Ga1 N4 Y3 (Imm2); SevenNet-l3i5 (machine-learned potential); volume 16.1 Å³ per atom
Ca1 F6 Li1 Lu1 (P3), ε_[11̄00] = +1.6%, uniaxial; PBEsol (remark: doubtful: the differences between the cells may be largely numerical noise or rounding); mean electron mass 0.56 electron masses
ordered In₀.₂₅Al₀.₇₅P (Amm2), biaxially strained by +2% in the (100) plane, cell otherwise fixed; OFR2; theoretical band gap 1.43 eV
Ta4VFe5 (P4/mmm); r2SCAN (remark: doubtful); energy of formation -0.03 eV per atom
As3 Ga4 N1 (Pm3̄m); PBEsol; bulk modulus 93 GPa
K1 La1 O6 Ti2 (Amm2); BLYP; mean electron mass 0.62 electron masses
C6 Cr1 Mo2 Nb1 W2 (Cm), (001)-plane biaxial strain: -3.6%; PBEsol; theoretical band gap 0.00 eV
Fe4 Pd3 Pt1 (I4/mmm); EAM (force field); lowest optical phonon at the zone centre (negative if imaginary) 95.44 cm⁻¹
Au3 In2 Ni2 Pd2 (P1), ordered P1 structure; HSEsol+SOC (remark: doubtful: it includes the strain energy of another functional's geometry); energy relative to the Cm order -14.26 meV/atom
Al7 As6 P1 (R3m); PET-MAD-S 1.6 (machine-learned potential); shear modulus (Hill average) 40.56 GPa; Young's modulus (Hill average) 101.9 GPa; elastic constant C11 132.0 GPa; elastic constant C12 42.73 GPa; elastic constant C13 33.88 GPa; elastic constant C33 140.8 GPa
In2 Te1 (Fmm2); r2SCAN; lattice constant a 4.526 Å; density 6.029 g/cm³; mean distance to the nearest neighbour 3.090 Å; shortest distance from In to its first shell of neighbours 3.090 Å [experiment: In2 Te1 (phase not stated): density 6.47 g/cm³]
PbHgZnTe3 (I4mm), at 1 GPa; OFR2; density of states within about 0.2 eV of the Fermi level 0.496 states/eV per atom
Al1 Ga2 N3 (Cmc2₁), ε_[001] = -1.5%, uniaxial; PBEsol; longest distance from N to its first shell of neighbours 1.947 Å; mean transverse strain 0.312 %
C₂H₆Se₆ (P2₁/c); r2SCAN+D3(BJ); mean distance from the Se site to its first shell of neighbours 1.791 Å
orthorhombic HgO, -2.4% strain along the [010] axis, no transverse cell relaxation; DD-r2SCANH; onset of strong absorption (10 per μm) 3.527 eV; reflectance at 589 nm 17.98 %; refractive index at 589 nm 2.472; extinction coefficient at 589 nm 0.000; refractive index at 193 nm 2.211; extinction coefficient at 193 nm 1.306 [experiment: unstrained HgO (yellow, Pnma): refractive index 2.37]
Cs1 Mn1 O6 Ru1 (P3̄1m); HSE06; theoretical band gap 0.00 eV
Cu2 Pd3 W1 (P4/mmm), biaxially strained by +2% in the (001) plane, cell otherwise fixed; HSE06; density of states within about 0.2 eV of the Fermi level 0.412 states/eV per atom
Ag1 Cu1 (P4/mmm), ε_[100] = -2%, uniaxial; HSE06; theoretical band gap 0.00 eV
AlSI (P21/m); r2SCAN+D3(BJ); shear modulus (Hill average) 9.65 GPa; Young's modulus (Hill average) 23.70 GPa; Poisson's ratio (Hill average) 0.228
Ca1 Pd1 Si3 (Cmmm); PBEsol; volume 18.0 Å³ per atom
Nb3Ir (Pm-3n), +1.2% biaxial strain in the (111) plane; r2SCAN; volume 17.2 Å³ per atom [experiment: unstrained Nb3Ir (Pm-3n): volume 16.89 Å³/atom (diffraction)]
CsKTeF6 (P312), +1.2% shear strain between [0001] and [11-20]; DD-RSH-CAM; theoretical band gap 8.43 eV
Al3 In3 Se2 Te4 (Cm), (001)-plane biaxial strain: +1%; rev-vdW-DF2; volume 32.5 Å³ per atom
Ge2 Si3 Sn2 (R3m); MS2 (remark: doubtful: it includes the strain energy of another functional's geometry); energy of formation 0.13 eV per atom
LaCuSb2O7Cl (P4/mmm), at 3 GPa; MS0 (remark: doubtful: the run may have ended in a false, metastable or unconverged electronic or spin state); net moment 0.00 μB per atom
Hf1 Ir1 (P4/mmm); MS2; volume 16.9 Å³ per atom
Ni5 Ti1 (Cmmm), (001)-plane biaxial strain: -0.75%; HSE06; volume 11.0 Å³ per atom
ordered Mg₀.₅Cd₀.₅Se (R3̄m); LDA; energy of formation -0.81 eV per atom
Ag2 Al1 Pd4 Zn1 (P4/mmm); optB86b-vdW; density of states within about 0.2 eV of the Fermi level 0.268 states/eV per atom
Nb10 Pd1 Pt1 (C2/m); LDA; density of states within about 0.4 eV of the Fermi level 0.937 states/eV per atom
Bi2Te3-type In₂Te₃; r2SCAN+D3(BJ); volume 30.8 Å³ per atom [experiment: In2Te3 (F-43m): volume 35.18 Å³/atom (diffraction)]
C₄H₂₀B₄Cl₂N₂O₆ (P1̄), ε_[010] = +0.8%, uniaxial; r2SCAN+D3(BJ); volume 9.3 Å³ per atom